Simulation summary

r²SCAN gives delafossite CuAlO2 (R-3m) (+3% biaxial strain in the (10-10) plane) a volume of 10 Å3/atom. Experimentally, unstrained CuAlO2 (R-3m) has a volume of 10.04 Å³/atom (diffraction).